Volume: theory against experiment

MoHC2O3Cl6 (P-1)
- calculated, r2SCAN+U+rVV10: 19.42 Å³/atom
- measured: 19.58 Å³/atom (100 K, diffraction)

MoFe2B4 (Immm)
- calculated, DFT-PBEsol: 8.104 Å³/atom
- calculated, DFT (LDA): 7.957 Å³/atom
- calculated, DFT (r2SCAN): 8.37 Å³/atom
- measured: 8.47 Å³/atom (diffraction)

fcc Ni
- calculated, hybrid DFT (HSE06): 10.81 Å³/atom
- calculated, DFT-PBEsol: 10.38 Å³/atom
- calculated, DFT-PBE: 10.88 Å³/atom
- measured: 10.94 Å³/atom (293 K, diffraction)
- measured: 10.94 Å³/atom (diffraction)

CaFe4As3 (Pnma)
- calculated, DFT (r2SCAN): 16.59 Å³/atom
- measured: 15.99 Å³/atom (100 K, diffraction)
- measured: 15.98 Å³/atom (15 K, diffraction)
- measured: 16.00 Å³/atom (80 K, diffraction)

gamma-CsAlF4
- calculated, DFT (r2SCAN): 17.51 Å³/atom
- measured: 17.42 Å³/atom (diffraction)

C5H7N5O2S (P21/c)
- calculated, r2SCAN+rVV10: 10.31 Å³/atom
- measured: 10.74 Å³/atom (173 K, diffraction)

pseudowollastonite-type SrGeO3 (C2/c)
- calculated, DFT (r2SCAN): 15.98 Å³/atom
- calculated, hybrid DFT (HSE06): 16.08 Å³/atom
- calculated, r2SCAN+rVV10: 15.75 Å³/atom
- measured: 15.91 Å³/atom (293 K, diffraction)

CH3NH3AsO2·H2O (P21)
- calculated, r2SCAN+rVV10: 9.16 Å³/atom
- measured: 9.49 Å³/atom (100 K, diffraction)

MnGeO3 (Pbca)
- calculated, DFT-PBE: 12.7 Å³/atom
- calculated, DFT (LDA): 11.6 Å³/atom
- calculated, DFT-PBEsol: 12.09 Å³/atom
- measured: 12.07 Å³/atom (diffraction)
- measured: 12.20 Å³/atom (diffraction)

HoAg2In (Fm-3m)
- calculated, DFT (r2SCAN): 20.68 Å³/atom
- measured: 20.47 Å³/atom (diffraction)

Ba3W2O9 (R-3c)
- calculated, r2SCANh: 14.82 Å³/atom
- calculated, DFT (r2SCAN): 14.89 Å³/atom
- calculated, DFT-PBEsol: 14.49 Å³/atom
- measured: 14.77 Å³/atom (diffraction)
- measured: 14.80 Å³/atom (diffraction)

C5H13N3O5 (P21)
- calculated, r2SCAN+rVV10: 8.15 Å³/atom
- measured: 8.51 Å³/atom (293 K, diffraction)

C6H16Cl6HfN2S2 (P21/c)
- calculated, r2SCAN+rVV10: 13.05 Å³/atom
- measured: 14.17 Å³/atom (295 K, diffraction)

SrSn2Se4 (Fdd2)
- calculated, DFT-PBE: 31.23 Å³/atom
- calculated, vdW-DF2: 33.95 Å³/atom
- calculated, rVV10: 30.91 Å³/atom
- measured: 28.99 Å³/atom (293 K, diffraction)

C2ONSF (Pnma)
- calculated, r2SCAN+D4: 15.46 Å³/atom
- measured: 16.34 Å³/atom (293 K, diffraction)

elpasolite Rb2NaCrF6
- calculated, SevenNet-0 (machine-learned potential): 15.85 Å³/atom
- calculated, DFT-PBEsol: 14.79 Å³/atom
- calculated, DFT-PBE: 15.69 Å³/atom
- measured: 14.91 Å³/atom (diffraction)